First-principles data

PBEsol+DMFT gives FeScF6 (space group R-3) (on the lattice of FeAuF6) a largest screened d-shell local moment in the paramagnetic phase of 4.808 Bohr magnetons and an instantaneous d-shell moment (maximum over sites) of 4.825 Bohr magnetons.
r2SCAN+D3(BJ)-ATM predicts that tetragonal CdInAlSe₄ (space group No. 82) (remark: doubtful: it includes the strain energy of another functional's geometry) has a heat of formation of -0.84 eV/atom.
PET-OMat-S (machine-learned potential) gives hexagonal Ti₂VC (space group No. 194) (remark: without LO-TO splitting) a highest phonon wavenumber at q = 0 (without LO–TO splitting) of 628 1/cm.
MACE-MPA-0 (machine-learned potential) gives cubic Ni₇Ag (space group No. 225) a polycrystalline P-wave velocity of 5.645 km/s, a transverse wave speed cT in a polycrystalline solid of 2.943 km/s and a Debye temperature derived from elastic moduli of 431.1 K.
PBEsol gives ZnAl2SnO6 (space group R3) a B0 of 198 GPa.
evGW0@PBEsol gives monoclinic In₂C₃N₆ (space group No. 12) (-3% uniaxial strain parallel to [100]) a computed smallest direct gap of 3.504 eV.
PBEsol gives Eu3Mg2Cu2P4 (space group P-3m1) a B0 of 73 GPa.
rVV10 gives trigonal HfSn₃S₃Se₅ (space group No. 156) a computed smallest direct gap of 0.794 eV.
PBEsol+DMFT predicts that monoclinic HfV₃S₃Se₅ (space group No. 6) (lattice fixed to that of HfPt₃S₃Se₅) has a computed energy gap of 0.00 eV.
r²SCAN gives tetragonal Ti₂Pt₂Ni₂InAl (space group No. 115) (-1% uniaxial strain parallel to [001]) a lowest zone-centre optic mode frequency (negative when imaginary) of 56.34 1/cm.
WC predicts that chalcopyrite silver thiogallate (space group No. 122) (-1.5% uniaxial strain parallel to [001]) has a lowest zone-centre optic mode frequency (negative when imaginary) of 21.11 1/cm.
rev-vdW-DF2 predicts that rhombohedral AuAlS₂ (space group No. 166) has an elastic tensor component C13 of 49.33 GPa, an elastic tensor component C33 of 329.4 GPa, an elastic tensor component C44 of 11.79 GPa, a Poisson's ratio νH in the Hill approximation of 0.338, a polycrystalline P-wave velocity of 4.460 km/s and a transverse wave speed cT in a polycrystalline solid of 2.205 km/s.
MS-B86bl gives trigonal B₃PAsSb (space group No. 156) a V/N of 14.6 A^3/atom.
r²SCAN predicts that tetragonal V₂Pd (space group No. 129) has a heat of formation of -0.20 eV/atom.
r2SCAN-L predicts that trigonal Zn₃LaAl₈ (space group No. 156) (lattice fixed to that of Mg₃LaAl₈) has a computed energy gap of 0.00 eV.
PBEsol predicts that MnCo2Sn4 (space group R-3m) has a near-Fermi-level density of states (DOS, window half-width ≈ 0.2 eV) of 0.400 states/eV per atom, a Voigt–Reuss–Hill shear modulus of 50.97 GPa, an E_VRH of 135.2 GPa, an elastic tensor component C11 of 186.8 GPa, an elastic tensor component C12 of 100.5 GPa and an elastic tensor component C13 of 93.04 GPa.
WC predicts that rhombohedral CdCo₃O₄ (space group No. 166) (remark: not the ground state) has a heat of formation of -0.81 eV/atom.
As measured, unstrained ZnTe (F-43m) has a band gap of 2.26 eV. HSE06 predicts that ZnTe (space group P6422) (+2.25% uniaxial strain along [0001], other dimensions held) has a computed smallest direct gap of 1.324 eV, an elastic strain energy of 3.774 meV per atom and a uniaxial stress σ (positive in tension) of 2.029 GPa.
PBEsol gives rhombohedral Mg₂Zn₃Se₅ (space group No. 160) an elastic tensor component C13 of 35.97 GPa, an elastic tensor component C33 of 101.8 GPa, an elastic tensor component C44 of 16.36 GPa, a Poisson's ratio νH in the Hill approximation of 0.335, a polycrystalline P-wave velocity of 4.361 km/s and a transverse wave speed cT in a polycrystalline solid of 2.172 km/s.
HSE06 gives orthorhombic Ni₃PtAl₄ (space group No. 47) (lattice fixed to that of Ru₃PtAl₄) a near-Fermi-level density of states (DOS, window half-width ≈ 0.2 eV) of 0.277 states/eV per atom.
PBEsol predicts that CsZnP (space group P63/mmc) has a computed smallest direct gap of 0.763 eV.
PBEsol gives MgAgGaSe3 (space group Cm) a V/N of 25.0 A^3/atom.
rMS-RPBEl gives monoclinic Mg₃ZnO₂S₂ (space group No. 5) (remark: doubtful) a hole eff. mass (directional harmonic avg.) of 4.428 m₀.
HSE06+BSE gives BaLa2HfO6 (space group R3) an index of refraction n at a wavelength of 589 nm accounting for electron-hole attraction of 2.121.
revPBE0 predicts that BaZnO2 (space group R-3m) (at 1 GPa) has a computed energy gap of 4.70 eV.
HSE06 predicts that orthorhombic SnGeO₄ (space group No. 65) (biaxial ε∥ = -1.5%, (001) plane) has a computed smallest direct gap of 3.122 eV.
PBEsol predicts that tetragonal Ir₃CuAl₄ (space group No. 123) (lattice fixed to that of Co₃CuAl₄) (remark: without LO-TO splitting) has a highest phonon wavenumber at q = 0 (without LO–TO splitting) of 517 1/cm.
PBEsol gives tetragonal Ti₂Pt₂NiCuAl₂ (space group No. 115) (-2% uniaxial strain parallel to [001]) a near-Fermi-level density of states (DOS, window half-width ≈ 0.2 eV) of 0.643 states/eV per atom, an elastic strain energy of 0.593 meV per atom and a uniaxial stress σ (positive in tension) of -0.643 GPa.
PBEsol predicts that trigonal InAlMo₂O₈ (space group No. 164) (biaxial ε∥ = -0.5%, (0001) plane) has a V/N of 16.0 A^3/atom.
PBEsol gives BaLi2Se2 (space group I4/mmm) a hole eff. mass (directional harmonic avg.) of 0.546 m₀, a Voigt–Reuss–Hill shear modulus of 24.85 GPa, an E_VRH of 62.05 GPa, an elastic tensor component C11 of 89.40 GPa and an elastic tensor component C12 of 11.03 GPa.
r²SCAN predicts that tetragonal ScAlN₂ (space group No. 123) (biaxial ε∥ = -1.2%, (001) plane) (remark: without LO-TO splitting) has a highest phonon wavenumber at q = 0 (without LO–TO splitting) of 646 1/cm.
Stillinger-Weber (force field) gives rhombohedral Cd₅STe₄ (space group No. 160) (-1.6% uniaxial strain parallel to [11̄00]) a V/N of 31.8 A^3/atom.